## CdIn2SnSb4 in Cm, -0.75% biaxial strain in the (001) plane
PBEsol results
remark: doubtful
density of states within about 0.2 eV of the Fermi level: 0.049 states/eV per atom

## oP10-iron tetraboride, -1.5% biaxial strain in the (010) plane
PBEsol results
longest distance from B to its first shell of neighbours: 2.094 Å
strain normal to the (010) plane: 0.681 %

## ScN (scandium(III) nitride) in Fm-3m, on the lattice of TiN
r²SCAN+rVV10 results
density of states within about 0.2 eV of the Fermi level: 0.020 states/eV per atom
shear modulus (Hill average): 254.2 GPa
Young's modulus (Hill average): 636.4 GPa
elastic constant C11: 913.9 GPa
elastic constant C12: 184.0 GPa
elastic constant C44: 198.8 GPa

## Ta2NiS5 (tantalum nickel sulfide) in Cmcm
PBE+D3(BJ) results
longest distance from S to its first shell of neighbours: 2.526 Å

## Sr2RuFeO6 in P4/mmm
PBEsol results
volume: 11.6 Å³/atom

## HfPtS2Se2 in Pm, +2.25% shear strain between [010] and [100]
PBE+D3(BJ) results
lowest optical phonon at the zone centre (negative if imaginary): 75.00 cm⁻¹

## Hf2Ta3C5 in C2/m
PET-MAD-S 1.6 (machine-learned potential) results
bulk modulus: 243 GPa

## TiSi2O6 in C222
PBEsol results
volume: 15.7 Å³/atom

## Nb5Te4 in I4/m
PBEsol results
volume: 21.4 Å³/atom
expt.: volume 21.63 Å³/atom (diffraction)

## YScCoNi in Pmc21
PBE results
volume: 18.3 Å³/atom

## PdSn in Pnma, +0.5% biaxial strain in the (010) plane
PBEsol results
lattice constant a: 6.156 Å
lattice constant b: 3.909 Å
lattice constant c: 6.321 Å
density: 9.831 g/cm³
mean distance to the nearest neighbour: 2.660 Å
shortest distance from Sn to its first shell of neighbours: 2.660 Å
expt.: PdSn (oP8, Pnma): a = 6.13 Å (on the paper's own axes)

## MnFeNi6 in Fm-3m, -1.5% biaxial strain in the (001) plane
PBE results
magnetic moment: 1.22 μB/atom

## Cs2LiSbI6 in Fm-3m, at 1.5 GPa
WC results
calculated smallest direct gap: 2.032 eV

## Ba2AlTaO6 (barium aluminum tantalate) in P4/mmm
PBE results
density: 7.303 g/cm³
mean distance to the nearest neighbour: 2.148 Å
lattice constant a: 4.033 Å
lattice constant c: 8.090 Å
mean distance from the Ba site to its 12 nearest neighbours: 2.860 Å

## Er2CuAl3 in R-3m, -0.8% uniaxial strain along [0001]
LDA results
magnetic moment: 0.81 μB/atom

## WSeTe, two-dimensional crystal, -1.2% biaxial strain in its plane
HSE06@PBE results
ionization potential: 4.90 eV

## YNbO4 (yttrium orthoniobate) in Cmmm, at 2.5 GPa
LDA results
hole mass (harmonic mean over directions): 2.250 m_e

## MnP-type nickel monogermanide, +2% uniaxial strain along [010], other dimensions held
LDA results
density of states within about 0.2 eV of the Fermi level: 0.277 states/eV per atom
energy relative to the unstrained cell: 3.731 meV/atom
uniaxial stress, positive in tension: 4.242 GPa

## In2MnZrTe4 in I-42m
PET-OMat-S (machine-learned potential) results
formation energy: -0.36 eV/atom

## 2H-AgCoO2 in P63/mmc, +2.25% biaxial strain in the (0001) plane, other dimensions held
PBE+U results
calculated band gap: 1.31 eV

## HfNb3O8 in Immm, at 6 GPa
rSCAN results
density of states within about 0.4 eV of the Fermi level: 0.425 states/eV per atom

## GaCo6InN2 in P4/mmm
PBE results
calculated band gap: 0.00 eV

## Li2PtF6 (lithium hexafluoroplatinate(IV)) in P4_2/mnm, +1% biaxial strain in the (001) plane
mBJ results
calculated band gap: 3.97 eV

## CsAgO in I4/mmm, started as I-4m2
PBEsol results
calculated smallest direct gap: 1.416 eV